First-principles data

Q: What does vdW-DF-cx give for Ti2FeB6 (space group R-3m)?
A: The total magnetic moment per atom is 0.30 μB per atom.

Task: estimate the r²SCAN result for InGaAl4N5As (space group Cm).
Answer: V/N 12.9 A^3/atom

Q: What does r²SCAN+D3(BJ)-ATM give for Ti2HfN3 (space group Immm) (lattice parameters set to Ti2NbN3 values)?
A: The electronic DOS in a window of about ±0.2 eV centered on the Fermi energy is 0.383 states/eV per atom.

Q: What does GGA-PBEsol give for SrMgHfPt2 (space group I-4m2)?
A: The E_form is -0.77 eV atom⁻¹.

Task: estimate the GGA-PBEsol result for BaSrCu2Zn2 (space group P-3m1).
Answer: V/N 23.9 A^3/atom

Task: estimate the HSE result for KNaLi2Be4SbP3 (space group Cm).
Answer: calculated Eg 1.20 eV

Task: estimate the HSE result for CaLa2InN (space group P4/mmm).
Answer: c33 106.6 GPa, c44 54.02 GPa, Voigt-Reuss-Hill Poisson ratio ν_VRH 0.208, longitudinal wave speed cL in a polycrystal 4.784 km/s, isotropic aggregate VS 2.906 km/s and Debye temperature derived from elastic moduli 322.1 K

Task: estimate the LDA result for RbAgSe (space group P4/nmm) (remark: doubtful: it includes the strain energy of another functional's geometry).
Answer: E_form -0.61 eV atom⁻¹

Task: estimate the LDA+SOC result for TaO (space group R-3m) (remark: without LO-TO splitting).
Answer: highest-frequency Γ mode without LO–TO splitting 346 cm⁻¹

Task: estimate the HSE result for In3GaP3Sb (space group R3m) (+1.5% axial strain in the [1-100] direction).
Answer: V/N 26.6 A^3/atom

Task: estimate the LDA result for LaPdP (space group I4_1md).
Answer: calculated Eg 0.00 eV

Task: estimate the GGA-PBEsol result for MgCu2In2S5 (space group Cm) ((010) biaxial strain, ε = +3%).
Answer: energy relative to the unstrained structure 13.82 meV/atom and mean in-plane normal stress in the tension-positive convention 3.443 GPa

Q: What does r²SCAN give for W2ZnO4 (space group Fd-3m) (remark: without LO-TO splitting)?
A: The highest-frequency Γ mode without LO–TO splitting is 757 cm⁻¹.

Q: What does HSE give for LaLu2Zn (space group P4mm) (lattice parameters set to LaSc2Zn values)?
A: The electronic DOS in a window of about ±0.2 eV centered on the Fermi energy is 0.800 states/eV per atom and the mean Fermi velocity ⟨vF⟩ is 3.282 10⁵ m/s.

Task: estimate the PET-OMat-S (machine-learned potential) result for GaAl2Sb3 (space group Imm2).
Answer: mean phonon thermal conductivity κph at a temperature of 300 K 28.51 W/mK and mean κ_lat of the monoisotopic crystal at room temperature 28.95 W/mK

Q: What does rVV10 give for WNbTe4 (space group Amm2)?
A: The electronic DOS in a window of about ±0.4 eV centered on the Fermi energy is 0.521 states/eV per atom.

Task: estimate the PET-OMat-S (machine-learned potential) result for TaSi4C5 (space group P3m1).
Answer: E_form -0.11 eV atom⁻¹

When EuBi2O4I (P4/mmm) is measured, the volume is 18.52 Å³/atom (diffraction).
Q: What does MACE-MPA-0 (machine-learned potential) give for EuBi2O4I (space group P4/mmm)?
A: The V/N is 19.4 A^3/atom.

Q: What does GGA-PBEsol give for In2Al2PSbAs2 (space group Pm)?
A: The longitudinal wave speed cL in a polycrystal is 4.700 km/s, the isotropic aggregate VS is 2.578 km/s and the Debye temperature derived from elastic moduli is 288.3 K.

Task: estimate the r²SCAN result for Sr4Ag (space group Pm-3m).
Answer: unit-cell parameter a 6.287 Å, volumetric mass density 3.062 g/cm3 and nearest-neighbor distance averaged over all atoms 3.404 Å

Task: estimate the HSE result for SrReF6 (space group R-3).
Answer: maximum atom-resolved spin moment 1.810 Bohr magnetons

Task: estimate the GGA-PBEsol result for MgGa2GeN4 (space group I-42m) (-1% axial strain in the [001] direction).
Answer: V/N 11.5 A^3/atom

Q: What does PET-MAD-S 1.6 (machine-learned potential) give for Pd3Au3Cu3In2Sn (space group P-1)?
A: The G_VRH is 34.53 GPa, the E_VRH is 94.56 GPa, the highest zone-center phonon frequency of the computed cell is 193.1 cm⁻¹, the mixing energy relative to PdAuCuIn and PdAuCuSn in the Pmmm structure is 1.273 meV/atom, the Voigt-Reuss-Hill Poisson ratio ν_VRH is 0.369 and the longitudinal wave speed cL in a polycrystal is 3.660 km/s.

Q: What does PBEsol+DMFT give for Sc2Ru2Al (space group Immm) ((001) biaxial strain, ε = -0.8%)?
A: The largest persistent d-electron local moment in the paramagnet is 0.092 Bohr magnetons, the maximum instantaneous local moment of a d shell is 1.454 Bohr magnetons and the mass enhancement factor is 1.108.

Q: What does GGA-PBEsol give for parascandolaite (KMgF3) (applied [001]–[110] shear of +2.25%)?
A: The energy relative to the unstrained structure is 0.904 meV/atom and the shearing stress is 1.042 GPa.

Task: estimate the r²SCAN result for B4P3Sb (space group Amm2).
Answer: softest optical mode frequency at q = 0 (negative if unstable) 139.2 cm⁻¹, mean phonon thermal conductivity κph at a temperature of 300 K 158.4 W/mK and mean κ_lat of the monoisotopic crystal at room temperature 179.4 W/mK

Task: estimate the PET-MAD-S 1.6 (machine-learned potential) result for MgZn3Se2STe (space group Cm) (remark: without LO-TO splitting).
Answer: highest-frequency Γ mode without LO–TO splitting 331 cm⁻¹

Task: estimate the HSEsol result for Li3TaSe3S (space group Cm).
Answer: calculated Eg 3.10 eV

Task: estimate the LDA result for NbCo2Cu (space group Fm-3m).
Answer: electronic DOS in a window of about ±0.2 eV centered on the Fermi energy 0.393 states/eV per atom and mean Fermi velocity ⟨vF⟩ 3.475 10⁵ m/s

Task: estimate the HSE result for Ir6SiGe (space group I-42m) (remark: without LO-TO splitting).
Answer: highest-frequency Γ mode without LO–TO splitting 421 cm⁻¹

Task: estimate the HSE result for LiNi2IO6 (space group R3).
Answer: E_form -1.08 eV atom⁻¹

Q: What does GGA-PBEsol give for LiSc2TaO6 (space group R3) (+2.25% biaxial strain in the (0001) plane, other dimensions held) (remark: without LO-TO splitting)?
A: The highest-frequency Γ mode without LO–TO splitting is 713 cm⁻¹.